First-principles data

formula  space group  system  theory  mean atomic volume [Å³/atom]  measured
SrSnN2  I-42d  -  GGA-PBEsol  17  -
ZrTi2S3Se3  P3m1  -  r²SCAN+D3(BJ)  22  -
CaF2  Fm-3m  -  AFQMC  13  volume 13.50 Å³/atom (100 K, diffraction)
HgZn3Se2Te2  Pm  -  PET-OMat-S (machine-learned potential)  28  -
ZnPbCd2STe3  Amm2  -  GGA-PBEsol  29  -
RuTa2Ti  F-43m  at p = 9 GPa  PET-OMat-S (machine-learned potential)  16  -
Zn3PI3  Pm  -  GGA-PBEsol  29  -
ordered Sn0.25Ge0.75  Cm  -  GFN1-xTB (tight binding)  26  -
AlAg2Ti  Fm-3m  -  MACE-MPA-0 (machine-learned potential)  17  -
HfMg4SiO8  F-43m  -  PET-OMat-S (machine-learned potential)  11  -
CaLi2Na2P2  R-3m  -  r²SCAN  19  -
Cu2Ti3  I4/mmm  -  rVV10  15  -